First-principles data

crystal & space group & system & theory & remark & highest phonon wavenumber at q = 0 (without LO–TO splitting) [cm^-1] & measured \\
\hline
Ta2Ag & P4/nmm & on the lattice of Ta2Pd & DFT (PBEsol) & without LO-TO splitting & 192 & - \\
NS & P2₁/c & at 1.5 GPa & PET-OMat-S+D3(BJ) (machine-learned potential) & without LO-TO splitting & 969 & - \\
CdGa₂O₄ spinel & - & - & hybrid DFT (HSE06) & without LO-TO splitting & 726 & - \\
ordered In₀.₂₅Ga₀.₇₅P & Pm & at 1.5 GPa & GFN1-xTB (tight binding) & without LO-TO splitting & 364 & - \\
Cd₉Li & P4/mmm & - & MACE-MPA-0 (machine-learned potential) & without LO-TO splitting & 293 & - \\
Zn₂HfO₄ & Imma & - & DFT (r2SCAN) & without LO-TO splitting & 680 & - \\
TlAlSSe & Pm & - & vdW-DF2 & without LO-TO splitting & 374 & - \\
CuAl & Pnma & - & hybrid DFT (HSE06) & without LO-TO splitting & 361 & - \\
wurtzite GaN & P63mc & - & hybrid DFT (HSE06) & without LO-TO splitting & 708 & highest zone-centre phonon 692 cm⁻¹ (300 K, inelastic x-ray scattering) \\
MgYSn₂ & P4/mmm & - & DFT (r2SCAN) & without LO-TO splitting & 208 & - \\
Ga₄Al₄P₃As₅ & Cm & - & DFT (r2SCAN) & without LO-TO splitting & 435 & - \\
Mg3Zn2O5 & C2/m & +1.5% biaxial strain in the (010) plane, other dimensions held & MACE-MPA-0 (machine-learned potential) & without LO-TO splitting & 507 & - \\
TiW₃ & Immm & keeping the TiCr₃ lattice & DFT (r2SCAN) & without LO-TO splitting & 430 & - \\
BeAu₂I₃Br & Cm & - & DFT (r2SCAN) & without LO-TO splitting & 563 & - \\
cubic BAs & F-43m & +3% uniaxial strain along [001], other dimensions held & DFT (LDA) & without LO-TO splitting & 683 & unstrained BAs (zinc blende, F-43m): highest zone-centre phonon 698 cm⁻¹ (single crystal, 294 K, Raman spectroscopy) \\
Al₆PAs₄Sb & P3m1 & keeping the Ga₆PAs₄Sb lattice & GFN1-xTB (tight binding) & without LO-TO splitting & 350 & - \\